First-principles data

1. InCu2Ta [Fm-3m, No. 225]: DFT-LDA calculated bandgap 0.00 eV
2. InLuTe2 [R3m, No. 160]: r²SCAN0 calculated smallest direct gap 2.759 eV
3. CuAuAgSbTe4 [P222, No. 16], constrained to the AgAuCuVTe4 lattice: r²SCAN mean nearest-neighbour distance 2.765 angstrom, ⟨d⟩ from the Sb site to its 10 NNs 3.056 angstrom
4. Cs3PS3 [R3m, No. 160], -0.75% axial strain in the [1-100] direction: DFT-LDA average volume per atom 30.3 A^3/atom
5. CaCuO2 [P4/mmm]: GGA-PBEsol near-Fermi-level density of states (DOS, window half-width ≈ 0.2 eV) 0.175 states/eV per atom, Fermi velocity averaged over the Fermi surface 6.709 10⁵ m/s
6. ordered HgS0.25Se0.25Te0.5 [I-42m, No. 121]: optB88-vdW ΔE_f -0.25 eV atom⁻¹
7. In3Ni2IrMg3 [P-62m, No. 189]: GGA-PBEsol (remark: without LO-TO splitting) ω_max(Γ) 322 cm^-1
8. Al2Ga3N4As [R3m, No. 160]: SevenNet-l3i5 (machine-learned potential) (remark: doubtful: it relaxed to a cell whose proportions differ from the given one's by over 8%) bulk modulus K 118 GPa
9. SnAl2Ni3 [P-3m1, No. 164]: SCAN near-Fermi-level density of states (DOS, window half-width ≈ 0.2 eV) 0.306 states/eV per atom
10. AuCa2N [R-3m, No. 166]: GGA-PBEsol lowest q = 0 optical phonon frequency ν_opt (minus sign if imaginary) 76.41 cm^-1
11. CuSc2Mg2 [I4/mmm, No. 139], -1% axial strain in the [100] direction: DFT-LDA average volume per atom 19.2 A^3/atom
12. Sr2Au4ZnAgAl4 [C2/m], at 1 GPa: r²SCAN lowest q = 0 optical phonon frequency ν_opt (minus sign if imaginary) 46.66 cm^-1
13. TaHfSi2C4 [P3m1, No. 156]: HSE single-crystal elastic constant C33 389.9 GPa, single-crystal elastic constant C44 29.83 GPa, isotropic Poisson ratio (VRH) 0.350, longitudinal acoustic velocity (polycrystalline average) 6.119 km s⁻¹, aggregate shear-wave velocity V_S 2.941 km s⁻¹, Debye temperature from elastic wave velocities 422.7 K
14. cubic barium zirconate [Pm-3m, No. 221], -2% axial strain in the [001] direction: QSGW calculated bandgap 5.55 eV; vs measured: unstrained BaZrO3 (Pm-3m): band gap = 5.1 eV (powder, UV-vis diffuse reflectance)
15. Al5Ga2Sb7 [R3m, No. 160]: revTPSS calculated smallest direct gap 0.716 eV
16. TiBaLi2O4 [I-42m, No. 121]: r²SCAN (remark: without LO-TO splitting) ω_max(Γ) 726 cm^-1
17. Li2TeI6 [R-3, No. 148]: RS-DDH calculated smallest direct gap 3.040 eV
18. TaTiPd2 [P4mm]: HSE (remark: without LO-TO splitting) ω_max(Γ) 278 cm^-1
19. Al2VTi [I4/mmm, No. 139]: r²SCAN (remark: without LO-TO splitting) ω_max(Γ) 340 cm^-1
20. Ti2TaSiC4 [P3m1, No. 156], at a pressure of 4.5 GPa: PET-OMat-S (machine-learned potential) average volume per atom 12.5 A^3/atom
21. barium hexafluorogermanate [R-3, No. 148]: r²SCAN average electron effective mass 0.61 mₑ
22. IrNaS2 [R-3m, No. 166]: GGA-PBEsol (remark: without LO-TO splitting) ω_max(Γ) 343 cm^-1
23. ZnSiN2 [I-42d]: WC average volume per atom 10.3 A^3/atom
24. Pb2Ge7Si3 [P3m1]: HSE calculated bandgap 0.00 eV
25. Pt2ZrSSe5 [P3m1, No. 156]: rVV10 lowest q = 0 optical phonon frequency ν_opt (minus sign if imaginary) 25.84 cm^-1
26. ordered Ta1.5Nb0.5Rh2In [Amm2, No. 38]: r²SCAN+rVV10 near-Fermi-level density of states (DOS, window half-width ≈ 0.2 eV) 0.713 states/eV per atom
27. In4Ga2Sb3As3 [P3m1]: r²SCAN+rVV10 (remark: doubtful: it includes the strain energy of another functional's geometry) ΔE_f -0.23 eV atom⁻¹
28. V3Zr3C2N4 [P3m1, No. 156]: r²SCAN density 6.644 g/cm^3, mean nearest-neighbour distance 2.162 angstrom, cell parameter a 3.119 angstrom, cell length c 15.03 angstrom, ⟨d⟩ from the Zr site to its 6 NNs 2.259 angstrom
29. ordered Ga0.8Al0.2As0.4Sb0.6 [Cm, No. 8]: MACE-MPA-0+D3(BJ) (machine-learned potential) G_VRH 27.57 GPa, aggregate Young's modulus Y (VRH) 71.59 GPa, isotropic Poisson ratio (VRH) 0.298, calculated Vickers hardness (empirical relation) 4.163 GPa, longitudinal acoustic velocity (polycrystalline average) 4.292 km s⁻¹, aggregate shear-wave velocity V_S 2.301 km s⁻¹
30. CdPb6STe6 [R3m, No. 160], biaxial ε_∥ = +0.75%, (0001) plane: GGA-PBEsol average volume per atom 31.4 A^3/atom
31. Fe3Sn2Pb [P-6m2]: GGA-PBEsol (remark: without LO-TO splitting) ω_max(Γ) 254 cm^-1
32. In2Te [Cmcm]: optB88-vdW near-Fermi-level density of states (DOS, window half-width ≈ 0.2 eV) 0.414 states/eV per atom